[r2SCAN-L] HfZr4WN6 in P3m1: mean atomic volume = 11.7 Å3/atom
[DFT-PBEsol] HfGe2 in Cmcm: mean atomic volume = 17.4 Å3/atom; vs experiment: volume 18.03 Å³/atom (diffraction)